DFT results

When the (100) surface of tetragonal ordered CdS0.8Te0.2 (space group #119) (6.3 Å film) is calculated with HSE06, the avg. NN distance r_NN is 2.525 Å, the vertical distance between the film's topmost and bottommost nuclei is 5.029 Å and the separation of the closest pair of atoms is 2.474 Å.

When Pb2Cd2Sn4TeS7 (space group Cm) is calculated with PBEsol, the calculated electronic band gap is 0.00 eV.

We ran optB88-vdW on Se substituting for I (next to 2 Ga, 3 K and 1 Na) in K2NaGaI4 (space group P2/m) (25% Se) and found that its calculated highest occupied to lowest unoccupied eigenvalue gap is 0.000 eV.

We ran DD-RSH-CAM on a Vac_Li⁰ center (site 1 of 3) in triclinic Li3VOF5 (space group #1) (30-atom cell) and found that its calculated highest occupied to lowest unoccupied eigenvalue gap is 5.457 eV, its total magnetization of the cell is 2 μB and its maximum local spin moment is 0.868 μB.

We ran HISS on the (100) surface of monoclinic SrCa2Cu9 intermetallic (space group #12) (12.6 Å film) (remark: doubtful: the k-mesh, or the interpolation on it, may be too coarse) and found that its electronic density of states near the Fermi level (within about 0.2 eV) is 0.267 states/eV per atom.

We ran r2SCAN+D3(BJ) on a 2D form of rhombohedral HfPt2S6 (hafnium platinum sulfide) (space group #148) (3 layers) and found that its cleavage energy is 0.38 J m⁻².

We ran r2SCAN on a Pb_Na⁰ center in rhombohedral NaIrPb2O6 (sodium iridium lead oxide) (space group #146) (40-atom cell, from the pure elements) and found that its formation enthalpy is 1.39 eV.

When tetragonal Fe2PdNi9 intermetallic (space group #123) is calculated with PBEsol, the lattice parameter a is 3.527 Å and the unit-cell parameter c is 10.53 Å.

We ran HSE06+D3(BJ) on trigonal VSn2Pt2Se10 (vanadium tin platinum selenide) (space group #164) and found that its maximum local spin moment is 1.957 μB.

When the (110) surface of tetragonal WIr2In intermetallic (space group #123) (8.1 Å film) is calculated with LDA (remark: doubtful), the electronic density of states near the Fermi level (within about 0.2 eV) is 0.744 states/eV per atom.

When the (001) surface of tetragonal Hf2TiO6 (hafnium titanium oxide) (space group #136) (18.7 Å film) is calculated with HISS, the conduction band minimum below the vacuum level is 1.41 eV.

We ran GW (G0W0@PBEsol) on a Sr_Ca center (site 1 of 3) in monoclinic Ca6Si2O (space group #14) (1 in 24) and found that its calculated max. energy gap near E_F is 0.804 eV and its calculated highest occupied to lowest unoccupied eigenvalue gap is 0.804 eV.

We ran optPBE-vdW on the (11-20) surface of trigonal AuPd2InSn2 intermetallic (space group #164) (9.1 Å film) (remark: doubtful: it includes the strain energy of another functional's geometry) and found that its surface formation energy is 0.66 J m⁻².

We ran r2SCAN+SOC on a neutral Hf vacancy (next to 2 Hf, 2 In and 10 Zn) in Hf2Zn3In (space group Fmmm) (36-atom cell, from the pure elements) (remark: doubtful: it includes the strain energy of another functional's geometry) and found that its formation enthalpy is 2.27 eV.

When monoclinic CuZnP2O7 (space group #15) is calculated with r2SCAN, the average volume per atom is 10.8 Å^3/atom.

When rhombohedral ordered InTe0.5Se0.5 (space group #166) is calculated with MACE-MPA-0 (machine-learned potential), the C44 is 19.00 GPa and the ν_H is 0.317.

We ran r2SCAN on a Sr_Sc center in tetragonal ordered Sc0.2Al0.8N (space group #119) (1 in 5) and found that its calculated max. energy gap near E_F is 2.474 eV and its calculated highest occupied to lowest unoccupied eigenvalue gap is 0.000 eV. As measured, Sc0.2Al0.8N (wurtzite, P63mc) has a band gap of 5.4 eV (film, optical absorption).

We ran HSE06 on a Ga_i⁰ center in triclinic La8AgGa2 intermetallic (space group #2) (33-atom cell) (remark: doubtful: the average over energy may be far from the value at the Fermi level itself, and can even change the other way) and found that its electronic density of states near the Fermi level (within about 0.4 eV) is 0.780 states/eV per atom.

When CaPdAuGa2 (space group P4/nmm) is calculated with PET-OMat-S (machine-learned potential), the average volume per atom is 20.1 Å^3/atom.

We ran PBEsol on a Pd_Sc center in thortveitite (scandium disilicate) (space group #12) (16.7% Pd) and found that its total magnetization of the cell is 1 μB and its maximum local spin moment is 0.573 μB.

When rhombohedral Sc8CS4 (space group #166) is calculated with HSE06, the electronic density of states near the Fermi level (within about 0.4 eV) is 0.409 states/eV per atom, the modulus of rigidity (Hill average) is 54.33 GPa, the Hill-averaged Young's modulus is 135.3 GPa, the C11 is 156.8 GPa, the C12 is 56.89 GPa and the C13 is 50.02 GPa.

When tetragonal Sc4TiIr5 intermetallic (space group #123) is calculated with r2SCAN, the electronic density of states near the Fermi level (within about 0.4 eV) is 0.424 states/eV per atom.

When monoclinic CoAg3Cu2 intermetallic (space group #12) is calculated with PBEsol, the magnetic moment per atom is 0.25 μB/atom.

We ran r2SCAN+D3(BJ) on tetragonal NaMg2InSe4 (sodium magnesium indium selenide) (space group #121) and found that its enthalpy of formation is -1.21 eV/atom.

When a Ga_Zn center (site 2 of 2) in monoclinic ordered Hg0.5Zn0.5Te (space group #3) (1 in 6) is calculated with r2SCAN, the calculated max. energy gap near E_F is 0.300 eV and the calculated highest occupied to lowest unoccupied eigenvalue gap is 0.000 eV.

We ran HSE06 on a P_N center (next to 6 Ti) in rhombohedral VTiCN (space group #160) (1 in 8) and found that its substitution energy is 4.14 eV.

We ran HSE06 on the (010) surface of monoclinic UAg2Tl2Se4 (uranium silver thallium selenide) (space group #12) (4.2 Å film) and found that its maximum local spin moment is 1.853 μB.

When a neutral Y interstitial in MgY4Te5 (space group I4/m) (30-atom cell, from the pure elements) is calculated with PBEsol, the formation enthalpy is 2.01 eV.

When a Sn_Al center in orthorhombic NbCo3Ni3Al intermetallic (space group #38) (1 in 4) is calculated with HSE06 (remark: doubtful: the cells may be in different spin or electronic states, so their differences needn't come from the stated change), the electronic density of states near the Fermi level (within about 0.4 eV) is 0.350 states/eV per atom, the spin polarization around the Fermi energy is -20.62 %, the total magnetization of the cell is 20.62 μB and the maximum local spin moment is 1.928 μB.

When monoclinic Co2Pt2Ni5 intermetallic (space group #12) is calculated with EAM (force field), the bulk modulus is 198 GPa.

We ran vdW-DF-C09 on a Li_Au center in orthorhombic Ba5Au2Ga intermetallic (space group #69) (1 in 8) (remark: doubtful: it includes the strain energy of another functional's geometry) and found that its substitution energy is 1.61 eV.

When triclinic FeCoPt6Cu8 intermetallic (space group #2) is calculated with r2SCAN+rVV10, the magnetic moment per atom is 0.34 μB/atom.